Calculated properties

formula, space group, case, theory, volume [Å³ per atom], experimental value
VNi₅, Cmmm, -, N12, 11, -
Ge₃AsO₄F₃, R3, -, MACE-MPA-0 (machine-learned potential), 19, -
Mg₂ScAs₂, P-3m1, -3% equibiaxial strain in (10-10), HSE06+D3(BJ), 19, -
SnCd₄Se₂Te₃, R3m, -, PBEsol, 26, -
Ti₃C₂Si MAX phase, -, +1% equibiaxial strain in (10-10), PBEsol, 12, unstrained Ti3C2Si (P63/mmc): volume = 11.96 Å³/atom (diffraction)
YB₆, Pm-3m, -2% equibiaxial strain in (110), r2SCAN, 10, -
Ti7Ru, I4/mmm, -, PET-OMat-S (machine-learned potential), 16, -
Ta₃Nb, Cmcm, -, r2SCAN, 18, -
Ba3Ni2O6, I4/mmm, -0.8% biaxial strain in the (100) plane, MACE-MPA-0 (machine-learned potential), 16, -
C11H7N, P21, at 3 GPa, HSE06+D3, 9, "C11H7N (P21) at ambient pressure: volume = 10.20 Å³/atom (100 K, diffraction)"
La₅Cd₂Sn, I4/mcm, -2.4% equibiaxial strain in (001), PET-OMat-S (machine-learned potential), 32, -
Ni₆CuAgGa₄, I4/mmm, -, HSEsol, 12, -